{"compound": "CdO4Se", "space_group": "Cmcm", "system": "constrained to the MgSeO4 lattice", "method": "AM05", "calculated minimum direct band gap [eV]": 2.502}
{"compound": "ordered Sn0.25Si0.75O2", "space_group": "Fmm2", "method": "r2SCAN0", "calculated minimum direct band gap [eV]": 6.366}
{"compound": "Ge2Sc2Te5", "space_group": "P-3m1", "system": "(0001)-plane biaxial strain: +4.5%", "method": "rev-vdW-DF2", "calculated minimum direct band gap [eV]": 0.573}
{"compound": "Al2InN3", "space_group": "P3m1", "system": "(0001)-plane biaxial strain: -1.5%", "method": "WC", "calculated minimum direct band gap [eV]": 1.080}
{"compound": "SbTeI", "space_group": "P21/c", "method": "rev-vdW-DF2", "calculated minimum direct band gap [eV]": 0.839}
{"compound": "BiInS2Te", "space_group": "Imm2", "system": "at 2 GPa", "method": "LDA", "calculated minimum direct band gap [eV]": 0.704}
{"compound": "ordered Ga1.5Al0.5O3", "space_group": "Cm", "system": "(010)-plane biaxial strain: -1.5%", "method": "GLLB-SC", "calculated minimum direct band gap [eV]": 5.462, "experimental value": "Ga1.5Al0.5O3 (alloy, monoclinic beta, C2/m): band gap 5.15 eV (film, XPS energy loss onset)"}
{"compound": "BeMg3Hg3S7", "space_group": "R3m", "method": "LDA", "calculated minimum direct band gap [eV]": 0.536}